DFT results

Q: What does PBE0 give for Na2Ag2Br3I in P4/mmm?
A: The theoretical band gap is 2.59 eV.

Task: estimate the HSE06 result for Ni2CuIn in No. 123.
Answer: density of states within about 0.2 eV of the Fermi level 0.219 states/eV per atom

Task: estimate the PBEsol result for MgZn5S5Se in No. 8.
Answer: elastic Debye temperature 330.5 K

Task: estimate the r²SCAN+D3(BJ)-ATM result for Cs2KMoBr6 in Fm-3m.
Answer: magnetic moment 0.30 μB/atom

Task: estimate the optB86b-vdW result for Ta2NbN3 in Amm2.
Answer: volume 10.9 Å³/atom

Q: What does HSE06 give for SrNiF6 in No. 166 (at 12 gigapascals)?
A: The theoretical smallest direct gap is 4.058 eV.

Q: What does HSE06 give for HfFeIrAl in F-43m?
A: The lowest optical phonon at the zone centre (negative if imaginary) is 189.8 cm⁻¹.

Task: estimate the HSE06 result for SrHgSn in P63mc.
Answer: formation energy -0.61 eV/atom

Q: What does BEEF-vdW give for SrGaSb in No. 156?
A: The formation energy is -0.63 eV/atom.

Task: estimate the r2SCAN result for NaAsSe3 in C2/m (remark: doubtful).
Answer: electron effective mass 0.69 m_e

Task: estimate the LAK result for MoSiC2 in R3m.
Answer: density of states within about 0.2 eV of the Fermi level 0.346 states/eV per atom and mean Fermi velocity 3.212 10⁵ m/s

Task: estimate the SevenNet-l3i5 (machine-learned potential) result for In4AlN2Sb3 in No. 160.
Answer: bulk modulus 48 GPa

Q: What does HISS give for NiCuBi2 in No. 164?
A: The density of states within about 0.2 eV of the Fermi level is 0.290 states/eV per atom, the mean Fermi velocity is 9.956 10⁵ m/s, the shear modulus (Hill average) is 35.04 GPa, the Young's modulus (Hill average) is 92.59 GPa, the elastic constant C11 is 136.1 GPa and the elastic constant C12 is 72.36 GPa.

Task: estimate the HISS result for CaGe2O5 in P-1 (+2% biaxial strain in the (100) plane).
Answer: volume 11.6 Å³/atom
In the lab, unstrained CaGe2O5 (P-1) shows a volume of 11.35 Å³/atom (diffraction).

Q: What does PET-OMAD-S (machine-learned potential) give for MgCdHgS3 in No. 115?
A: The bulk modulus is 58 GPa.

Q: What does HSE06 give for ordered In0.8Ga0.2P in No. 82 (-3% [100] uniaxial strain)?
A: The theoretical smallest direct gap is 1.503 eV, the energy relative to the unstrained cell is 5.355 meV/atom and the uniaxial stress, positive in tension is -2.261 GPa.
As measured, unstrained In0.8Ga0.2P (alloy, F-43m) has a band gap of 1.54 eV (single crystal, 300 K, direct, absorption).